Calculated properties

Calculations on the HKMG stack (ZrN gate, 1.8 nm HfO<sub>2</sub>, 0.7 nm SiO<sub>2</sub> IL) with 1 Zr at the cap plane, 3 N at the O plane, 2 Hf + 2 Sc at the contact plane and 2 C at the 2nd plane with our DFT code (LDA) yield a threshold voltage of -0.181 V, an effective work function of 4.02 eV and a work of separation of 7.67 J/m².
With RPBE, we obtain for the (112) surface of Sc3NiC4 (Immm) an adsorption energy of N by RPBE of -0.88 eV.
Calculations on CdTe, doped with 10^20.7 cm⁻³ Li and 10^20.5 cm⁻³ S, grown at 1000 °C with anion share 1 with VASP (PBEsol) yield a log10 of the holes per cm³ of 20.10, a log10 of the compensating charge per cm³ of 20, a log10 of the solubility per cm³ of 20.57 and a supersaturation of 0.0175 eV.
With r2SCAN, we obtain for CsIrGe (I4/mmm) a formation energy of -0.34 eV/atom.
Calculations on K3Au3As2 (R-3m) with HSE06 yield a theoretical band gap of 1.39 eV.
Calculations on WS2: monolayer WS2 with 1 O and 2 H added, and 2 W removed, structure 80d00f with r2SCAN yield an energy from the start of -1.68 eV.
Calculations on RbAlSi (P4/nmm) with PBE yield a volume of 28.6 Å³/atom.
Calculations on La3Fe2H13 (R-3m) with r2SCAN yield a density of 4.25 g/cm³ and a cohesive energy of 3.35 eV/atom.
Calculations on the H-Si(NH)-NH-Si-Cl surface dimer at ε = +0.5% with VASP (PBE, half hole) yield a N 1s shift of -0.88 eV and a Si 2p shift of the left atom of 0.80 eV.
With r2SCAN, we obtain for dicalcium phosphate (Cc) a volume of 10.8 Å³/atom. In the lab, CaHPO4 (P1) shows a volume of 11.05 Å³/atom (diffraction).
With PBE, we obtain for TiTcP (P-62m) a formation energy of -1.00 eV/atom.
With PBE, we obtain for Co<sub>2</sub>NiGa<sub>3</sub> (P-3m1) a magnetic moment of 0.24 μB/atom.
With r2SCAN, we obtain for Sr<sub>2</sub>Pd<sub>6</sub>Sb (110) (C2/m) a work function of 2.93 eV.
With VASP (mBJ), we obtain for 3.7e15 cm-3 doped 2H-AlGaN<sub>2</sub> of thickness 20 µm a breakdown voltage of 8040 V, a peak field at breakdown of 4.78 MV/cm, a log10 of the tunnelling current at breakdown of -9.09 A/cm² and a holes' ionisation threshold of 5.68 eV.
Calculations on interstitial H in CuScSe2 (P3m1) with r2SCAN, against HSE06's band edges yield a defect's donor level, below the conduction-band bottom of 0.87 eV, an interstitial hydrogen's acceptor level above the valence-band top of 0.70 eV and a defect's deepest level, from the nearer band edge of 0.70 eV.
Calculations on Rb3MoO4(OH) (Cc) with r2SCAN yield a density of 3.83 g/cm³, an energy above competing phases of 12 meV/atom and a cohesive energy of 4.44 eV/atom.
Calculations on Ba in Ga<sub>20</sub>In<sub>16</sub>N<sub>36</sub> (400 nm thick, doping 1E17 cm-3) with HSE06 multiphonon and radiative capture in SRH statistics yield a log10 of the SRH lifetime of -8.77 s.
Calculations on Au<sub>3</sub>P<sub>2</sub> (R-3m) (compare: mixture) with RPBE yield a band gap in RPBE of 0.00 eV.
With PBE, we obtain for CsPtPb<sub>4</sub> (P4/nbm) a magnetic moment of 0.00 μB/atom.
Calculations on the (331) surface of Ra2Ir (Fm-3m) with r2SCAN+rVV10 yield a work function of 2.36 eV.
Calculations on Rb2NiF6 (Fm-3m) with r2SCAN yield a theoretical band gap of 2.60 eV.
With r2SCAN, we obtain for zirconium silicate (I4<sub>1</sub>/amd) a formation energy of -3.43 eV/atom. Measurements on it find a formation enthalpy of -2033.4 kJ/mol (zircon, 298 K).
Calculations on BeSO4 (I-4) with DD-r2SCANH yield a theoretical band gap of 12.05 eV.
With r2SCAN, we obtain for BaCuSb (P4/nmm) a volume of 28.6 Å³/atom.